Benchmark for EuBO3 (P-1)

### Volume
| source | value | notes |
|---|---|---|
| DFT (r2SCAN) | 11.84 Å³/atom | calculated |
| measured | 11.64 Å³/atom | diffraction |